{"compound": "trigonal Zr3Pt2S7Se3", "space_group": "P3m1, trigonal", "method": "HSE06+D3", "calculated min. direct gap [eV]": 1.238}
{"compound": "CdO", "space_group": "Fm-3m", "system": "-1.6% biaxial strain in the (001) plane", "method": "MGGAC", "calculated min. direct gap [eV]": 1.577, "experiment": "CdO (Fm-3m): smallest direct gap = 2.26 eV (polycrystal, optical, degenerate n-type, annealed at 900 C, Burstein shifted, photocurrent spectroscopy)"}
{"compound": "rhombohedral LiBiO3", "space_group": "R3c, rhombohedral", "system": "on the lattice of LiNbO3", "method": "HSE06", "calculated min. direct gap [eV]": 2.292, "experiment": "unstrained LiBiO3 (Pccn): optical gap = 1.8 eV (diffuse reflectance)"}
{"compound": "monoclinic HgCN2", "space_group": "P2_1/c, monoclinic", "system": "-1% biaxial strain in the (001) plane", "method": "r2SCAN+rVV10", "calculated min. direct gap [eV]": 2.358}
{"compound": "rhombohedral SnZr2S3Se3", "space_group": "R3, rhombohedral", "method": "HSE06+D3(BJ)", "calculated min. direct gap [eV]": 1.591, "median optical transition energy [eV]": 4.506}
{"compound": "triclinic C3H3N3S3", "space_group": "P-1, triclinic", "method": "HSE06+D3(BJ)", "calculated min. direct gap [eV]": 3.150}
{"compound": "orthorhombic SiN", "space_group": "Pnnm, orthorhombic", "method": "GW (G0W0 from r2SCAN)", "calculated min. direct gap [eV]": 3.869}
{"compound": "CuGaSi2O6", "space_group": "R3", "system": "-2% biaxial strain in the (0001) plane", "method": "LDA", "calculated min. direct gap [eV]": 0.982}
{"compound": "rhombohedral LiBaCa3B3N6", "space_group": "R-3m, rhombohedral", "method": "DD-r2SCANH", "calculated min. direct gap [eV]": 5.198}
{"compound": "thiourea (CH4N2S) phase VI", "system": "at 1 GPa", "method": "DD-r2SCANH", "calculated min. direct gap [eV]": 5.878}
{"compound": "A-La2O3", "system": "+3% shear strain between [1-100] and [0001]", "method": "r2SCAN", "calculated min. direct gap [eV]": 4.342, "experiment": "La2O3 (C-form, Ia-3): optical gap = 5.6 eV (film, onset of strong absorption, UV absorption edge)"}
{"compound": "chalcopyrite AgAlS2", "space_group": "I-42d, tetragonal", "method": "B1WC", "calculated min. direct gap [eV]": 3.033, "experiment": "band gap = 3.13 eV (chalcopyrite)"}
{"compound": "monoclinic CBr3F3Ge", "space_group": "C2/m, monoclinic", "method": "HSEsol", "calculated min. direct gap [eV]": 4.843, "directionally averaged hole effective mass (harmonic mean) [m_e]": 2.129}
{"compound": "hexagonal MgSc2SiO6", "space_group": "P-6m2, hexagonal", "method": "HSE06", "calculated min. direct gap [eV]": 3.683}
{"compound": "hexagonal La2O2S", "space_group": "P-3m1", "method": "PBEsol", "calculated min. direct gap [eV]": 3.186}
{"compound": "monoclinic SbAlCl6", "space_group": "C2/m, monoclinic", "system": "+1% biaxial strain in the (010) plane", "method": "GW (G0W0 from r2SCAN)", "calculated min. direct gap [eV]": 6.146}
{"compound": "orthorhombic Al4CO4", "space_group": "Cmc2_1, orthorhombic", "system": "-1% biaxial strain in the (001) plane", "method": "evGW0@PBEsol", "calculated min. direct gap [eV]": 6.227}
{"compound": "rhombohedral In3Al2P5", "space_group": "R3m, rhombohedral", "system": "-2% biaxial strain in the (11-20) plane", "method": "LDA", "calculated min. direct gap [eV]": 1.197, "experiment": "In3Al2P5 (alloy, P63mc): band gap = 2.23 eV (nanostructure, 300 K, photoluminescence)"}
{"compound": "low-cristobalite AlPO4", "method": "r2SCAN", "calculated min. direct gap [eV]": 6.322}
{"compound": "tetragonal BaCa2GaO4F", "space_group": "I4/mcm, tetragonal", "method": "HSE06", "calculated min. direct gap [eV]": 6.045}
{"compound": "monoclinic Cu2ZnSiS4", "space_group": "Pc, monoclinic", "system": "-4.5% biaxial strain in the (001) plane", "method": "CAM-B3LYP", "calculated min. direct gap [eV]": 5.950, "experiment": "unstrained Cu2ZnSiS4 (wurtz-stannite, Pmn21): smallest direct gap = 3.39 eV (single crystal, E perpendicular to c, extrapolated to 0 K, piezoreflectance)"}
{"compound": "B7AlAs2Sb6", "space_group": "Pm", "method": "HSE06", "calculated min. direct gap [eV]": 0.523}
{"compound": "LaY3Ge2Mo2O16", "space_group": "C2", "system": "-1.5% biaxial strain in the (010) plane", "method": "HSE06", "calculated min. direct gap [eV]": 3.737}
{"compound": "orthorhombic In4GaB2P7", "space_group": "Imm2, orthorhombic", "system": "+1% biaxial strain in the (010) plane", "method": "PBEsol", "remark": "doubtful: the gap is so narrow that the bands may be crossed or inverted", "calculated min. direct gap [eV]": 0.143}
{"compound": "monoclinic In5AlP6", "space_group": "Pm, monoclinic", "system": "+1.5% biaxial strain in the (010) plane", "method": "PBE0-1/3", "calculated min. direct gap [eV]": 2.637}
{"compound": "tetragonal K2CdSiTe4", "space_group": "I-42m, tetragonal", "system": "+3% biaxial strain in the (110) plane", "method": "LDA", "calculated min. direct gap [eV]": 1.104}
{"compound": "rhombohedral Pb3Mg2S5", "space_group": "R3m, rhombohedral", "method": "HSE06", "calculated min. direct gap [eV]": 2.179}
{"compound": "hexagonal BiSF", "space_group": "P6_3mc, hexagonal", "system": "on the lattice of BiSeF", "method": "DD-RSH-CAM", "calculated min. direct gap [eV]": 2.951}
{"compound": "tetragonal ZrGeO4", "space_group": "P-4m2, tetragonal", "method": "HSE06@PBE", "calculated min. direct gap [eV]": 2.610}
{"compound": "rhombohedral Na2PdCl6", "space_group": "R-3, rhombohedral", "method": "MN12-SX", "calculated min. direct gap [eV]": 2.971}
{"compound": "trigonal CaH2S2", "space_group": "P-3m1, trigonal", "method": "HSE06", "calculated min. direct gap [eV]": 5.043}
{"compound": "orthorhombic CsMg3CdBi3", "space_group": "Pmm2, orthorhombic", "method": "SCAN0", "calculated min. direct gap [eV]": 1.523}